Computed values

Crystal  Space group  Theory  Result  measured
lacunar spinel GeS$_8$V$_4$  -  r²SCAN  formation energy -1.04 eV/atom  -
cadmium telluride  Pbam  HSE06+D3  volume 32.9 Å³/atom  CdTe (F-43m): volume = 34.01 Å³/atom (diffraction)
Mg3MoO6  R3  r²SCAN  density 4.20 g/cm³; energy above competing phases 44 meV/atom; cohesive energy 5.42 eV/atom  -
CuIrO$_4$  Cmmm  r²SCAN  density 8.66 g/cm³; cohesive energy 4.47 eV/atom; states at Fermi level 0.392 per eV per atom  -
BiGeO$_7$Ru  P1  r2SCAN+rVV10  calculated band gap 0.00 eV  -
Sn2Nb2O5  P-1  r2SCAN+rVV10  density 5.69 g/cm³; energy above competing phases 63 meV/atom; cohesive energy 6.08 eV/atom; states at Fermi level 0.06 per eV per atom  -
LiNbO$_4$Rb$_2$  Cmc2$_1$  r²SCAN  formation energy -2.45 eV/atom  -
BiNb$_6$Sb  Fmmm  r²SCAN  volume 19.6 Å³/atom  -